Computed values

B32 LiIn; DFT-PBEsol; unit cell dimension a: 6.779 Å; vs expt.: a = 6.781 Å (NaTl type, powder, 200 K, X-ray Guinier diffraction)
TbPO4 (I41/amd); DFT-HSE06; E_f: -3.19 eV/atom; vs expt.: formation enthalpy = -1969 kJ/mol, or -3.401 eV/atom (powder, 298.15 K, oxide-melt solution calorimetry)